Simulation summary

Cd2SeTe [Pmn21], I substituting for Te, 25% I by r2SCAN => lattice constant a 4.552 Å, lattice constant b 9.066 Å, lattice constant c 6.405 Å, mean distance from the doped site to its 4 nearest neighbours 3.085 Å, change in volume per atom 3.476 %
AgNCO [P21/m, no. 11], 2D sheet, 1-layer-thick film by vdW-DF-C09 => calculated band gap 3.3 eV
ordered MgMo0.5W0.5N2 [C2/m, no. 12] by SevenNet-0 (machine-learned potential) => energy of formation -0.8 eV/atom
AuNiBaP [P4/nmm, no. 129], (101) facet, 3.7-Å-thick slab by PET-MAD-S 1.6 (machine-learned potential) => surface energy 0.7 J/m2
ordered GaP0.6As0.4 [Imm2, no. 44], (100) facet, 3.9-Å-thick slab by HSE06 => calculated band gap 2.5 eV; vs experiment: bulk GaP0.6As0.4 (alloy, F-43m): band gap = 2.1 eV (300 K)
AsO2 (arsenic dioxide) [Pnma, no. 62], 2D sheet, 1-layer-thick film by PBEsol+D3(BJ) => ionization energy 8.6 eV
ZrTe (zirconium monotelluride), neutral Te vacancy in a sheet, calculated in a cell of 36 atoms by r²SCAN+D3(BJ)-ATM => work function 3.7 eV
LaYSbBi [R3m, no. 160] by LDA => density of states within about 0.4 eV of the Fermi level 0.193 states/eV per atom
ZnPd6Si [I4/mmm, no. 139], (100) facet, 6.1-Å-thick slab by r²SCAN+rVV10 => work function 5.1 eV
BiYMg2O6 [R3, no. 146], neutral Y vacancy, calculated in a cell of 40 atoms by PBEsol+SOC => net spin moment of the cell 3 μB, largest spin moment on one atom 0.546 μB, largest orbital moment on one atom, in size 0.006 μB
MgB [R-3m], (11-20) surface, 9.4 Å film by vdW-DF3-opt1 => calculated band gap 0.0 eV
double perovskite NiMnIn2O6 by HSE06 => shortest distance between two atoms 1.877 Å
GeO2 (germanium dioxide) [Pna21, no. 33] by WC (remark: doubtful: it includes the strain energy of another functional's geometry) => energy of formation -1.6 eV/atom; vs experiment: GeO2 (phase not stated): formation enthalpy = -2.004 eV/atom (298 K)
Pd2AsTe [P21/c, no. 14] by vdW-DF-cx => density of states within about 0.4 eV of the Fermi level 0.482 states/eV per atom
Mo2Ti [P-3m1, no. 164], (10-11) facet, 8.9-Å-thick slab by r2SCAN => surface energy 2.8 J/m2
CoIrTi4 [P4/mmm, no. 123], Mg-for-Ti substitution (next to 4 Co, 1 Ir and 9 Ti), substituted fraction x = 1/16 by MACE-MPA-0 (machine-learned potential) => substitution energy 1.0 eV
CuF3 [P6322], neutral O interstitial, 24-atom cell, Cu-rich by LDA (remark: doubtful: it includes the strain energy of another functional's geometry) => defect formation energy 1.6 eV
MoRb2O2S2 [C2/c, no. 15], Nb-for-Mo substitution, substituted fraction x = 1/4 by r2SCAN => substitution energy -0.2 eV
Al5In6GeP10Sb2 [Cm, no. 8], pair in the close arrangement by LDA (remark: doubtful: it includes the strain energy of another functional's geometry) => interaction energy of the pair (negative for attraction) 0.100 eV
GaAgPtMg [F-43m, no. 216], (110) facet, 8.9-Å-thick slab by HSE06 => work function 4.4 eV
InSn3Bi [P21/m], (100) surface, 7.7 Å film by PBEsol => calculated band gap 0.0 eV
Sc5ZrAu4 [P4/mmm], (110) surface, 9.4 Å film by PBEsol => density of states within about 0.2 eV of the Fermi level 1.007 states/eV per atom
CdCsAs, (100) thin film, ≈9-Å-thick layer with the outermost As substituted by Sb, indices in the ordered crystal's lattice basis by HSE06 => electron affinity 2.3 eV
Zn5Pt6Mn [Cmmm, no. 65], (010) facet, 12.0-Å-thick slab by r2SCAN (remark: not the ground state) => calculated band gap 0.0 eV